SrMg in Pm-3m / r2SCAN+D3(BJ)+SOC / volume 36.1 Å^3/atom
Ge7C in Cm / DFT-r2SCAN / volume 19.9 Å^3/atom
α-silicon nitride in P31c / PET-OMat-S (machine-learned potential) / volume 10.7 Å^3/atom [expt.: volume = 10.49 Å³/atom (diffraction)]
NbS2F2 in P-1, at 2 gigapascals / HSE06+D3(BJ) / volume 15.3 Å^3/atom
Cs2K2H3Br in Pmmm / DFT (LDA) / volume 30.0 Å^3/atom
RuCuAl in P4/nmm / PET-MAD-S 1.6 (machine-learned potential) / volume 12.8 Å^3/atom
MnGa2Sn6 in P-62m / AM05 (remark: not the ground state) / volume 22.3 Å^3/atom
Ca2Zr3O8 in C2/m / DFT-r2SCAN / volume 14.3 Å^3/atom